Computed values

MACE-MPA-0+D3(BJ) (machine-learned potential) predicts that NaLaAu₄O₈ (I4̄, #82) has an elastic stiffness constant C44 of 39.25 GPa, a ν_VRH of 0.314, a polycrystalline longitudinal elastic wave velocity v_l of 3.719 km s⁻¹, an aggregate shear-wave velocity V_S of 1.937 km s⁻¹ and a Debye temperature (elastic) of 269.4 K.
WC gives LiCoSc₂ (Fm3̄m, #225) an elastic stiffness constant C44 of 20.93 GPa, a ν_VRH of 0.342, a polycrystalline longitudinal elastic wave velocity v_l of 5.454 km s⁻¹, an aggregate shear-wave velocity V_S of 2.675 km s⁻¹ and a Debye temperature (elastic) of 354.3 K.
PET-MAD-S 1.6 (machine-learned potential) gives ordered Ge₁.₅Si₁.₅N₄ (R3̄m, #166) an elastic stiffness constant C44 of 189.4 GPa, a ν_VRH of 0.193, a Vickers hardness H_V from an empirical formula of 32.59 GPa, a polycrystalline longitudinal elastic wave velocity v_l of 10.21 km s⁻¹, an aggregate shear-wave velocity V_S of 6.299 km s⁻¹ and a Debye temperature (elastic) of 993.4 K.
GGA-PBE predicts that Al has an elastic stiffness constant C44 of 39.81 GPa. Experiment gives it a C44 of 28.3 GPa (fcc, single crystal).
MACE-MPA-0 (machine-learned potential) gives Ba2AlNbO6 (P4/mmm) an elastic stiffness constant C44 of 107.4 GPa, a ν_VRH of 0.236, a polycrystalline longitudinal elastic wave velocity v_l of 6.628 km s⁻¹, an aggregate shear-wave velocity V_S of 3.895 km s⁻¹ and a Debye temperature (elastic) of 540.9 K.
Stillinger-Weber (force field) gives Zn₆Se₅Te (R3, #146) an elastic stiffness constant C44 of 29.12 GPa.
SevenNet-l3i5+D3(BJ) (machine-learned potential) gives MgZn5O6 (R3) an elastic stiffness constant C44 of 36.21 GPa, a ν_VRH of 0.370, a polycrystalline longitudinal elastic wave velocity v_l of 5.997 km s⁻¹, an aggregate shear-wave velocity V_S of 2.721 km s⁻¹ and a Debye temperature (elastic) of 397.7 K.
GGA-PBE predicts that Ag₂In₂IClBr₂ (P4mm, #99) has an elastic stiffness constant C44 of -0.18 GPa.
PET-MAD-S 1.6 (machine-learned potential) predicts that ZnHfP₂ (R3m, #160) has an elastic stiffness constant C44 of 9.16 GPa, a ν_VRH of 0.382, a polycrystalline longitudinal elastic wave velocity v_l of 4.084 km s⁻¹, an aggregate shear-wave velocity V_S of 1.783 km s⁻¹ and a Debye temperature (elastic) of 212.2 K.
PET-OMAD-S (machine-learned potential) predicts that Ti₃Ta₂Al₁₁ (P4mm, #99) has an elastic stiffness constant C44 of 83.52 GPa, a ν_VRH of 0.230, a polycrystalline longitudinal elastic wave velocity v_l of 6.297 km s⁻¹, an aggregate shear-wave velocity V_S of 3.728 km s⁻¹ and a Debye temperature (elastic) of 492.1 K.
PET-MAD-S 1.6 (machine-learned potential) gives ordered In₀.₅Ga₀.₅Sb (P3m1, #156) an elastic stiffness constant C44 of 20.22 GPa, a ν_VRH of 0.266, a Vickers hardness H_V from an empirical formula of 3.715 GPa, a polycrystalline longitudinal elastic wave velocity v_l of 3.726 km s⁻¹, an aggregate shear-wave velocity V_S of 2.104 km s⁻¹ and a Debye temperature (elastic) of 219.5 K.
GFN1-xTB (tight binding) predicts that R8 Si (R-3) has an elastic stiffness constant C44 of 45.81 GPa, a ν_VRH of 0.248, a Vickers hardness H_V from an empirical formula of 6.592 GPa, a polycrystalline longitudinal elastic wave velocity v_l of 7.456 km s⁻¹, an aggregate shear-wave velocity V_S of 4.314 km s⁻¹ and a Debye temperature (elastic) of 526.3 K. In the lab, Si (Fd-3m) shows a microindentation hardness of 1150 kgf/mm², a longitudinal speed of sound of 8.95 km/s (298 K, isotropic average from elastic moduli), a transverse speed of sound of 5.33 km/s and a Debye temperature of 640 K (bulk value). In the lab, Si (cubic, Fd-3m) shows a Poisson's ratio of 0.28.
PET-OMat-S (machine-learned potential) gives MnFe₂Pd₄Ni₅ (P4mm, #99) an elastic stiffness constant C44 of 111.0 GPa, a ν_VRH of 0.234, a polycrystalline longitudinal elastic wave velocity v_l of 4.898 km s⁻¹, an aggregate shear-wave velocity V_S of 2.887 km s⁻¹ and a Debye temperature (elastic) of 407.3 K.
PET-OMat-S (machine-learned potential) gives InAl₆Sb₇ (R3m, #160) an elastic stiffness constant C44 of 22.77 GPa, a ν_VRH of 0.267, a Vickers hardness H_V from an empirical formula of 3.866 GPa, a polycrystalline longitudinal elastic wave velocity v_l of 4.322 km s⁻¹, an aggregate shear-wave velocity V_S of 2.437 km s⁻¹ and a Debye temperature (elastic) of 256.7 K.
SevenNet-0 (machine-learned potential) predicts that Hf₆TaC₇ (R3̄m, #166) has an elastic stiffness constant C44 of 180.0 GPa, a ν_VRH of 0.265, a polycrystalline longitudinal elastic wave velocity v_l of 5.960 km s⁻¹, an aggregate shear-wave velocity V_S of 3.372 km s⁻¹ and a Debye temperature (elastic) of 482.9 K.
EAM (force field) predicts that MoCo₂Al (P4/mmm, #123) (remark: doubtful: it relaxed to a cell whose proportions differ from the given one's by over 8%) has an elastic stiffness constant C44 of 68.77 GPa, a ν_VRH of 0.345, a polycrystalline longitudinal elastic wave velocity v_l of 4.641 km s⁻¹, an aggregate shear-wave velocity V_S of 2.255 km s⁻¹ and a Debye temperature (elastic) of 315.9 K.
GGA-PBE gives AgZn (Pm-3m) (on the lattice of CuZn) an elastic stiffness constant C44 of 127.6 GPa and a ν_VRH of 0.400.
SevenNet-0 (machine-learned potential) gives BaCaBi (I4/mmm, #139) an elastic stiffness constant C44 of 6.42 GPa, a ν_VRH of 0.306, a polycrystalline longitudinal elastic wave velocity v_l of 2.292 km s⁻¹, an aggregate shear-wave velocity V_S of 1.211 km s⁻¹ and a Debye temperature (elastic) of 118.5 K.
SevenNet-l3i5 (machine-learned potential) predicts that Pb₂ZrTiO₆ (P4/mmm, #123) (input structure in space group P4/mmm) has an elastic stiffness constant C44 of 69.08 GPa, a ν_VRH of 0.293, a polycrystalline longitudinal elastic wave velocity v_l of 5.824 km s⁻¹, an aggregate shear-wave velocity V_S of 3.151 km s⁻¹ and a Debye temperature (elastic) of 437.6 K.
PET-MAD-S 1.6 (machine-learned potential) gives MgHgZn₃S₅ (R3m, #160) an elastic stiffness constant C44 of 20.93 GPa, a ν_VRH of 0.334, a polycrystalline longitudinal elastic wave velocity v_l of 4.690 km s⁻¹, an aggregate shear-wave velocity V_S of 2.344 km s⁻¹ and a Debye temperature (elastic) of 282.0 K.
PET-MAD-S 1.6 (machine-learned potential) gives In4GaAlP6 (P3m1) an elastic stiffness constant C44 of 29.21 GPa, a ν_VRH of 0.283, a Vickers hardness H_V from an empirical formula of 5.293 GPa, a polycrystalline longitudinal elastic wave velocity v_l of 5.197 km s⁻¹, an aggregate shear-wave velocity V_S of 2.857 km s⁻¹ and a Debye temperature (elastic) of 329.1 K.
PET-OMat-S (machine-learned potential) predicts that Mn₂PtNi₉ (P4/mmm, #123) has an elastic stiffness constant C44 of 121.0 GPa, a ν_VRH of 0.295, a polycrystalline longitudinal elastic wave velocity v_l of 5.478 km s⁻¹, an aggregate shear-wave velocity V_S of 2.955 km s⁻¹ and a Debye temperature (elastic) of 434.2 K.
MACE-MPA-0 (machine-learned potential) predicts that Co3Ni4Al4 (P3m1) has an elastic stiffness constant C44 of 44.12 GPa, a ν_VRH of 0.347, a polycrystalline longitudinal elastic wave velocity v_l of 5.999 km s⁻¹, an aggregate shear-wave velocity V_S of 2.901 km s⁻¹ and a Debye temperature (elastic) of 422.2 K.
Stillinger-Weber (force field) predicts that ordered CdSe₀.₅Te₀.₅ (R3m, #160) has an elastic stiffness constant C44 of 22.52 GPa, a ν_VRH of 0.281, a polycrystalline longitudinal elastic wave velocity v_l of 3.701 km s⁻¹, an aggregate shear-wave velocity V_S of 2.042 km s⁻¹ and a Debye temperature (elastic) of 216.3 K.
GGA-PBE gives Au₃Zn (Pm3̄m, #221) an elastic stiffness constant C44 of 24.47 GPa, a ν_VRH of 0.434, a polycrystalline longitudinal elastic wave velocity v_l of 3.106 km s⁻¹, an aggregate shear-wave velocity V_S of 1.057 km s⁻¹ and a Debye temperature (elastic) of 138.9 K.
PET-OMat-S+D3(BJ) (machine-learned potential) predicts that ordered Sn₁.₅Ge₁.₅N₄ (R3, #146) has an elastic stiffness constant C44 of 49.05 GPa, a ν_VRH of 0.309, a Vickers hardness H_V from an empirical formula of 7.958 GPa, a polycrystalline longitudinal elastic wave velocity v_l of 5.566 km s⁻¹, an aggregate shear-wave velocity V_S of 2.928 km s⁻¹ and a Debye temperature (elastic) of 412.1 K.
PET-OMat-S (machine-learned potential) gives WCrO6 (P4/mmm) an elastic stiffness constant C44 of 57.49 GPa.
PET-MAD-S 1.6 (machine-learned potential) predicts that YScAlN₃ (P3m1, #156) has an elastic stiffness constant C44 of 129.6 GPa.
rigid-ion Morse (force field) predicts that Mg₂GeSnO₆ (R3, #146) has an elastic stiffness constant C44 of 57.77 GPa, a ν_VRH of 0.294, a polycrystalline longitudinal elastic wave velocity v_l of 7.188 km s⁻¹, an aggregate shear-wave velocity V_S of 3.885 km s⁻¹ and a Debye temperature (elastic) of 586.5 K.
GGA-PBE gives fcc Ir (Fm-3m) an elastic stiffness constant C44 of 259.0 GPa, a ν_VRH of 0.246, a polycrystalline longitudinal elastic wave velocity v_l of 5.345 km s⁻¹, an aggregate shear-wave velocity V_S of 3.101 km s⁻¹ and a Debye temperature (elastic) of 420.9 K. When Ir (Fm-3m) is measured, the C44 is 256 GPa (single crystal, 300 K), the Poisson's ratio is 0.26, the longitudinal speed of sound is 5.444 km/s (298 K, quasi-isotropic), the transverse speed of sound is 3050 m/s (fcc) and the Debye temperature is 420 K (cubic).
GGA-PBE gives ordered Ta₀.₅Nb₀.₅W (F4̄3m, #216) an elastic stiffness constant C44 of 62.38 GPa, a ν_VRH of 0.360, a polycrystalline longitudinal elastic wave velocity v_l of 4.658 km s⁻¹, an aggregate shear-wave velocity V_S of 2.178 km s⁻¹ and a Debye temperature (elastic) of 284.6 K.
r²SCAN gives bcc Ta an elastic stiffness constant C44 of 77.59 GPa, a ν_VRH of 0.352, a polycrystalline longitudinal elastic wave velocity v_l of 4.197 km s⁻¹, an aggregate shear-wave velocity V_S of 2.005 km s⁻¹ and a Debye temperature (elastic) of 255.6 K. In experiments on it, the C44 is 82.5 GPa (at 25 °C, by ultrasonic pulse superposition, on a single crystal), the Poisson's ratio is 0.35 (bcc, soft annealed), the longitudinal speed of sound is 4162 m/s (isotropic, derived from tabulated elastic moduli), the transverse speed of sound is 2.07 km/s (ultrasonic) and the Debye temperature is 240 K (compiled low-temperature limit).